Computed values

Compound & Space group & Case & Theory & Remark & Calculated energy gap [eV] & expt. \\
\hline
CoPd3 & P63/mmc & - & AM05 & - & 0.00 & - \\
Ca-Co-Ir-Pb compound Ca4Co3Ir3Pb2 & #166 & periodic 1/1 multilayer & BEEF-vdW & - & 0.00 & - \\
A15 W3Si & #223 & - & HSE & - & 0.00 & band gap = 0 eV (A15, a metal, no gap) \\
ordered SrYO2I0.5Br0.5 & #99 & periodic 1/1 multilayer & LAK & - & 3.09 & - \\
chromium cobalt silicide CrCoSi & #194 & - & WC & - & 0.00 & - \\
stannic oxide & #137 & - & GW (G₀W₀@r2SCAN) & - & 2.75 & SnO2 (rutile, P42/mnm): band gap = 3.8 eV (powder, UV-vis-NIR diffuse reflectance) \\
ZrNbC & P-3m1 & 4 + 4 superlattice & PBEsol+SOC & - & 0.00 & - \\
CsRbZn2SbP & P-3m1 & 2 + 2 superlattice & HSE & doubtful: differences from other cells or methods may come from unequal k-meshes, smearings or other settings & 0.37 & - \\
ordered HfCuSn0.5Si0.5P & #115 & - & HISS+SOC & - & 0.00 & - \\
MgCdAt4 & P2221 & 4 + 4 superlattice & DSH & - & 3.74 & - \\
rhombohedral KNbO3 & R3m & - & HSE & doubtful: two programs disagree under PBEsol & 3.82 & - \\
Ga2Ni2IrRuLi2 & #115 & periodic 1/1 multilayer & HSE & - & 0.00 & - \\